Simulation summary

TaNb2SiC4 in P3m1, No. 156 (at p = 4.5 GPa) was studied in HSE, where its lowest ω_opt(Γ) (< 0 if imaginary) equals 80.17 cm^-1.
Within BEEF-vdW, PbRuF6 in R-3 (on the lattice of PbMnF6) is found to have a density of states N(E) averaged over approximately EF ± 0.2 eV of 0.684 states/eV per atom, a spin polarization near EF of -100 % and a maximum atom-resolved spin moment of 1.530 Bohr magnetons.
TaNb3Mo4 in Pmmm, No. 47 was studied in HISS, where its computed Eg equals 0.00 eV.
MgRuGa in Pmmm, No. 47 was studied in DFT-LDA, where its lowest ω_opt(Γ) (< 0 if imaginary) equals 142.3 cm^-1.
Within r²SCAN, SrAgRhH6 in F-43m, No. 216 is found to have a formation enthalpy of -0.36 eV per atom.
Within DFT-LDA, Ba4SSe3 in Cmmm, No. 65 is found to have a directionally averaged hole effective mass (harmonic mean) of 0.481 m_0.
Within DFT-LDA, full-Heusler TiCo2Ga (+3% equibiaxial strain in (001)) is found to have a computed Eg of 0.00 eV.
Within HSE, Mg2Cd3S5 in I-4m2 is found to have a computed lowest direct band-gap energy E_dir of 2.913 eV.
Within PET-MAD-S 1.6 (machine-learned potential), GeSSe in I212121, No. 24 is found to have an average volume per atom of 26.2 Å³/atom.
MnAuNi in I4mm, No. 107 was studied in GGA-PBEsol (remark: not the ground state), where its lowest ω_opt(Γ) (< 0 if imaginary) equals 152.0 cm^-1.
Within HSE, LaCoSb2 in P4/nmm, No. 129 is found to have a net magnetization of 0.52 μ_B/atom.
CdIn2SiO6 in R3, No. 146 (with the lattice vectors of ZnIn2SiO6) was studied in GGA-PBEsol, where its lowest ω_opt(Γ) (< 0 if imaginary) equals 116.8 cm^-1, its mean high-frequency relative permittivity equals 4.497, its zero-frequency electronic refractive index (directional average) equals 2.121 and its extraordinary minus ordinary refractive index equals -0.073.
ZnLaRu2Ge2 in P4mm, No. 99 (with the lattice vectors of MgLaRu2Ge2) was studied in GGA-PBEsol, where its bulk resistivity at room temperature equals 88.1 μΩ·cm.
Within TM, Hf3RuIn2 in P4/mmm, No. 123 is found to have a density of states N(E) averaged over approximately EF ± 0.2 eV of 0.680 states/eV per atom.
Sc2AsO2 in I4/mmm, No. 139 was studied in HSE, where its formation enthalpy equals -2.73 eV per atom.
Within r2SCAN+SOC, TaZr3Ti2N6 in P-3m1, No. 164 is found to have a density of states N(E) averaged over approximately EF ± 0.4 eV of 0.383 states/eV per atom.
Within r²SCAN, BeSe in P42/mnm, No. 136 (+1% uniaxial deformation along [001]) is found to have an average volume per atom of 18.1 Å³/atom.
Within r²SCAN, stannite-type Cu2CdSnSe4 is found to have a lowest ω_opt(Γ) (< 0 if imaginary) of 47.89 cm^-1.
Within DFT-LDA, SrMgZn2Ge2 in C2/m, No. 12 is found to have a computed Eg of 0.00 eV.
Within revPBE0, Bi2AlGaO6 in Cm, No. 8 (remark: doubtful: the cell is unstable against strain in DFT) is found to have a modulus of rigidity (Hill average) of 41.00 GPa, a Young's modulus (Voigt–Reuss–Hill average) of 105.9 GPa, a ν_VRH of 0.291, a longitudinal sound velocity vl (polycrystalline) of 4.201 km/s, an aggregate shear-wave velocity VS of 2.280 km/s and a Debye temperature derived from elastic moduli of 323.3 K.
Within DFT-LDA, MgAg2SiS4 in I-42m, No. 121 is found to have a computed lowest direct band-gap energy E_dir of 1.395 eV.
In experiments on MgSO4 (phase not stated), the formation enthalpy is -1310 kJ/mol (298 K). Within DFT-LDA, MgSO4 in Pmn21, No. 31 is found to have a formation enthalpy of -2.30 eV per atom.
NbCu in P4/mmm (on the lattice of NbPt) was studied in r2SCAN+SOC, where its computed Eg equals 0.00 eV.
Within GGA-PBEsol, Sn3Si5GeC3 in Cm is found to have an average volume per atom of 18.1 Å³/atom.
Within r²SCAN, Al5P2As2Sb in Imm2 (at 2 GPa) is found to have an average volume per atom of 22.5 Å³/atom.
Within HSE, Mo2SSeTe2 in R3m, No. 160 (-1.2% equibiaxial strain in (0001)) is found to have a computed Eg of 1.04 eV.
BeZn2S2Se in P3m1, No. 156 was studied in PET-MAD-S 1.6 (machine-learned potential), where its lowest ω_opt(Γ) (< 0 if imaginary) equals 61.38 cm^-1.
Within HSE, ScAlN2 in P4/mmm, No. 123 (-2.4% equibiaxial strain in (001)) is found to have an ε⊥ (normal to the (001) plane) of 1.754 %.
Within DFT-LDA, Cd2Zn3SSe4 in Cm, No. 8 is found to have an average volume per atom of 23.3 Å³/atom.
As measured, unstrained Si3N4 (P63/m) has an electronic permittivity of 4. As measured, unstrained Si3N4 (β, P63/m) has a refractive index of 2.02 (single crystal, at 589 nm, in the basal plane, immersion). β-Si3N4 in P63/m, No. 176 (sheared by +3.38% between the [0001] and [1-100] axes) was studied in GGA-PBEsol, where its lowest ω_opt(Γ) (< 0 if imaginary) equals 174.2 cm^-1, its mean high-frequency relative permittivity equals 4.324 and its zero-frequency electronic refractive index (directional average) equals 2.079.
Within r²SCAN, Sr4PbO5 in I4 is found to have an effective mass of electrons of 0.76 m_0.
Within DFT-LDA, Nowotny–Juza LiZnAs is found to have an average volume per atom of 16.3 Å³/atom.